First-principles data

1. Al3Ga2In3N8 (space group Pm, no. 6): r²SCAN length of lattice vector a 5.760 angstrom, b 3.271 angstrom, unit-cell parameter c 10.58 angstrom, angle β between the conventional lattice vectors a and c 90.07 °
2. NbTa3S7Se (space group P3m1, no. 156): PBE+D3(BJ) length of lattice vector a 3.319 angstrom, unit-cell parameter c 23.54 angstrom
3. Al2Ga2PAs3 (space group P-4m2, no. 115), ε_biaxial = +0.5%, strain plane (001) in the ordered-cell basis: PBEsol length of lattice vector a 3.994 angstrom, unit-cell parameter c 11.15 angstrom
4. delta-Ni2Al3 (space group P-3m1, no. 164): PBE length of lattice vector a 4.042 angstrom, unit-cell parameter c 4.906 angstrom, ρ_calc 4.744 g/cm³, mean nearest-neighbour distance 2.444 angstrom, minimum distance between any two atoms 2.442 angstrom [experimental value: a = 4.036, c = 4.896 Å, density 4.9 g/cm³]
5. MgZn2S3 (space group P3m1), Sn substituting for Zn (site 1 of 2), under +1% of biaxial strain in the (0001) plane ({111} on the underlying cubic axes), 1 in 8: LDA length of lattice vector a 3.838 angstrom, unit-cell parameter c 9.603 angstrom, mean dopant–neighbour distance over the 4 closest atoms 2.697 angstrom, change in average atomic volume 3.205 %
6. AlSc2As3 (space group Immm, no. 71): PBE length of lattice vector a 3.828 angstrom, b 5.483 angstrom, unit-cell parameter c 11.49 angstrom, ρ_calc 4.706 g/cm³, mean nearest-neighbour distance 2.677 angstrom, minimum distance between any two atoms 2.634 angstrom
7. WNi (space group P4/mmm, no. 123): PBEsol length of lattice vector a 2.650 angstrom, unit-cell parameter c 3.690 angstrom, ρ_calc 15.55 g/cm³, mean nearest-neighbour distance 2.629 angstrom, minimum distance between any two atoms 2.629 angstrom
8. TiSrLiH6 (space group F-43m, no. 216), vanadium atom occupying a Ti lattice site, 1 of 4 replaced: PBEsol length of lattice vector a 7.542 angstrom, mean dopant–neighbour distance over the 6 closest atoms 1.803 angstrom, change in average atomic volume -1.011 %